Benchmark for rorisite (CaFCl)

### Lattice constant a
| source | value | notes |
|---|---|---|
| r²SCAN | 3.878 Å | calculated |
| PBEsol | 3.851 Å | calculated |
| HSE06 | 3.881 Å | calculated |
| PBE | 3.906 Å | calculated |
| experiment | 3.894 Å | - |
| experiment | 3.9 Å | PbFCl type |
| experiment | 3.89 Å | rorisite |

### Lattice constant c
| source | value | notes |
|---|---|---|
| PBE | 6.963 Å | calculated |
| r²SCAN | 6.846 Å | calculated |
| PBEsol | 6.752 Å | calculated |
| HSE06 | 6.921 Å | calculated |
| experiment | 6.81 Å | X-ray diffraction |
| experiment | 6.809 Å | PbFCl type |
| experiment | 6.84 Å | PbFCl type |
| experiment | 6.818 Å | - |

### Melting point
| source | value | notes |
|---|---|---|
| r²SCAN | 929.7 K | calculated |
| experiment | 1010 K | incongruent, decomposes to solid CaF2 and liquid |
| experiment | 740 °C, or 1013 K | incongruent, phase diagram study |
| experiment | 736 °C, or 1009 K | incongruent, phase diagram study |

### Volume
| source | value | notes |
|---|---|---|
| r²SCAN | 17.13 Å³/atom | calculated |
| LDA | 15.9 Å³/atom | calculated |
| HSE06 | 17.4 Å³/atom | calculated |
| PET-OMAD-S+D3(BJ) (machine-learned potential) | 16.09 Å³/atom | calculated |
| r2SCAN+D3(BJ) | 16.82 Å³/atom | calculated |
| PET-OMat-S (machine-learned potential) | 17.67 Å³/atom | calculated |
| rev-vdW-DF2 | 16.96 Å³/atom | calculated |
| MACE-MPA-0 (machine-learned potential) | 17.41 Å³/atom | calculated |
| r2SCAN+rVV10 | 16.82 Å³/atom | calculated |
| PET-MAD-S 1.6 (machine-learned potential) | 17.17 Å³/atom | calculated |
| vdW-DF2 | 18.38 Å³/atom | calculated |
| PBEsol | 16.67 Å³/atom | calculated |
| PBE | 17.7 Å³/atom | calculated |
| PET-OMAD-S (machine-learned potential) | 16.66 Å³/atom | calculated |
| experiment | 17.23 Å³/atom | diffraction |